Computed values

compound  space group  system  theory  volume [Å^3/atom]  measured
Ga$_4$O$_8$Sn  C2/m  -  r²SCAN  11.6  -
CoRu2B2  P4/mbm  -  r²SCAN  9.6  -
Br$_3$La$_4$Se$_2$  P-3m1  -  r2SCAN+rVV10  30.3  -
rock salt BiLu  Fm-3m  -  r2SCAN+rVV10  29.3  -
1T-MnSe$_2$  -  -  r²SCAN  22.2  MnSe2 (Pa-3): volume = 22.02 Å³/atom (diffraction)
B$_6$Ti$_5$  Cmmm  no spin  r2SCAN+rVV10  10.0  -
monoclinic O$_2$Zr  -  no spin  r²SCAN  11.8  O2Zr (P21/c): volume = 11.88 Å³/atom (diffraction)
P$_2$SSc$_3$  Immm  -  r²SCAN  18.4  -
NiO$_6$SeZn$_2$  C2/c  -  r2SCAN+U  10.5  -
Bi3Sb  R3m  -  r2SCAN+D4  34.7  -
NbTa$_2$  P-3m1  -  r²SCAN  18.0  -
Sr5Cd3  I4/mcm  -  r2SCANh  39.9  volume = 39.42 Å³/atom (diffraction)
Al$_4$Fe$_3$Mn  P4/mmm  -  r²SCAN  13.0  -
melilite-type Na$_2$O$_7$V$_2$Zn  -  -  r²SCAN  14.3  -
TiCu6Zn  C2/m  -  r2SCAN+rVV10  12.1  -
PtSnS  P213  -  HSE06  19.2  -
Co$_2$Ge$_3$Sm$_3$  Cmcm  -  r²SCAN  20.1  -
InSSe  P2$_1$/c  -  rev-vdW-DF2  25.9  -
C$_2$HfNb  P4/mmm  -  r²SCAN  11.8  -
CuSrTe$_3$Y  Cmcm  -  r2SCAN+rVV10  29.4  -
CaCl$_4$Mn  P2/c  -  r2SCAN+U+rVV10  24.5  -
Ag3SeF2  Immm  -  r2SCAN+rVV10  16.4  -
Cd8Si8Sb15As  C2  -  HSEsol  28.9  -
Cl$_2$KNa  R-3m  -  r²SCAN  26.4  -
ZnTiNb2O8  C2/c  -  r²SCAN  11.0  -
CdHf  P4/nmm  -  r²SCAN  21.3  -
Hf$_3$Re  Immm  -  PBEsol  19.4  -
Rh$_5$Sn  Cmmm  -  r²SCAN  14.7  -
BaSbTe3  P212121  -  r2SCAN+rVV10  35.5  volume = 35.51 Å³/atom (diffraction)
Au$_2$In$_2$Sr  Pnma  -  r2SCANh  24.7  volume = 24.10 Å³/atom (273 K, diffraction)
SrCaGe  P4/nmm  -  r²SCAN  33.8  SrCaGe (Pnma): volume = 30.77 Å³/atom (diffraction)
Y2CuGe3  Fmmm  -  PBEsol  19.3  -